Task: estimate the MACE-MPA-0 (machine-learned potential) result for NbMoCo6 (P-6m2).
Answer: atomic volume 11.9 Å3/atom

Task: estimate the SevenNet-0 (machine-learned potential) result for ordered Sn0.25Ge0.75 (R3m) (+1% biaxial strain in the (0001) plane).
Answer: atomic volume 27.2 Å3/atom

Task: estimate the DFT-r2SCAN result for CdSc2SnO6 (P-6m2) (at 3 GPa).
Answer: atomic volume 12.9 Å3/atom

Task: estimate the DFT-PBEsol result for CuAu-I-type GaSb0.5As0.5.
Answer: atomic volume 25.6 Å3/atom

Q: What does MACE-MPA-0 (machine-learned potential) give for TaNbP2 (Imm2)?
A: The atomic volume is 15.5 Å3/atom.

Q: What does DFT-PBE give for NbMo3N4 (P2/m)?
A: The atomic volume is 10.3 Å3/atom.

Q: What does DFT-PBEsol give for Ga5AlN6 (Cm)?
A: The atomic volume is 11.2 Å3/atom.

Task: estimate the DFT-PBEsol result for HgSnNAs (R3m).
Answer: atomic volume 21.3 Å3/atom

Q: What does MACE-MPA-0 (machine-learned potential) give for CoCu (Cmmm) (at 20 GPa)?
A: The atomic volume is 10.6 Å3/atom.

Q: What does SevenNet-l3i5+D3(BJ) (machine-learned potential) give for strontium gallium tantalate (Sr2GaTaO6) (I4/m)?
A: The atomic volume is 12.4 Å3/atom.
Experimentally, it has a volume of 12.27 Å³/atom (298 K, diffraction).

Q: What does PBE+D3(BJ) give for ordered In0.5Ga0.5Te (P-6m2)?
A: The atomic volume is 32.4 Å3/atom.

Task: estimate the MACE-MPA-0 (machine-learned potential) result for CdZn2O3 (P3m1) (-2% biaxial strain in the (0001) plane).
Answer: atomic volume 13.5 Å3/atom

Task: estimate the DFT-PBEsol result for Zr3SiO8 (Immm).
Answer: atomic volume 11.4 Å3/atom

Task: estimate the PET-OMat-S (machine-learned potential) result for ordered Zr0.25Ti0.75O2 (C222).
Answer: atomic volume 12.4 Å3/atom

Task: estimate the DFT-r2SCAN result for CaSrTi2O6 (Pmm2) (+0.75% uniaxial strain along [100]).
Answer: atomic volume 11.8 Å3/atom

Task: estimate the PET-OMat-S (machine-learned potential) result for InGaPAs (Cm) (-3% biaxial strain in the (001) plane).
Answer: atomic volume 24.1 Å3/atom

Task: estimate the DFT-PBE result for rhombohedral barium titanate (-1.6% biaxial strain in the (10-10) plane).
Answer: atomic volume 13.3 Å3/atom
In experiments on unstrained BaTiO3 (R3m), the volume is 12.84 Å³/atom (diffraction).

Q: What does DFT-PBE give for CsOs2S6 (Fd-3m)?
A: The atomic volume is 25.0 Å3/atom.

Task: estimate the DFT-PBE result for NbSiC2 (Ima2).
Answer: atomic volume 12.4 Å3/atom

Q: What does SevenNet-0 (machine-learned potential) give for HfTiO4 (I-4m2) (at 20 GPa)?
A: The atomic volume is 11.8 Å3/atom.

Task: estimate the PET-MAD-S 1.6 (machine-learned potential) result for NiAs-type molybdenum mononitride (P63/mmc).
Answer: atomic volume 10.0 Å3/atom
In the lab, MoN (P63mc) shows a volume of 10.01 Å³/atom (diffraction).

Task: estimate the PBE+D3(BJ) result for NaSbBr2Cl2 (Pm) (+3% biaxial strain in the (100) plane).
Answer: atomic volume 30.4 Å3/atom

Q: What does PW91 give for Ga2AlSb3 (I-4m2)?
A: The atomic volume is 30.1 Å3/atom.

Q: What does DFT-PBEsol give for MoGeNi (I4mm)?
A: The atomic volume is 13.2 Å3/atom.

Task: estimate the PBE+D3(BJ) result for MoReS4 (P-6m2) (at 2 GPa).
Answer: atomic volume 16.4 Å3/atom

Q: What does GFN1-xTB (tight binding) give for HfTi2V2N5 (Immm)?
A: The atomic volume is 8.6 Å3/atom.

Q: What does DFT-PBEsol give for LiLa2TaO6 (P21/c)?
A: The atomic volume is 12.7 Å3/atom.

Task: estimate the PET-OMAD-S (machine-learned potential) result for HfTi3O8 (Cmmm) (-1% uniaxial strain along [100]).
Answer: atomic volume 10.7 Å3/atom

Task: estimate the SevenNet-l3i5 (machine-learned potential) result for MgVPCl (P4/mmm) (-0.75% biaxial strain in the (001) plane) (remark: doubtful: it relaxed to a cell whose proportions differ from the given one's by over 8%).
Answer: atomic volume 18.7 Å3/atom

Q: What does PET-OMAD-S (machine-learned potential) give for SrPbAsI (Pmm2) (at 0.5 GPa)?
A: The atomic volume is 43.9 Å3/atom.

Task: estimate the DFT-PBE result for Ce2SnSiO8 (I-4m2).
Answer: atomic volume 14.3 Å3/atom

Q: What does CHGNet 0.3.0 (machine-learned potential) give for w-indium nitride?
A: The atomic volume is 16.1 Å3/atom.
Experiment gives it a volume of 15.39 Å³/atom (diffraction).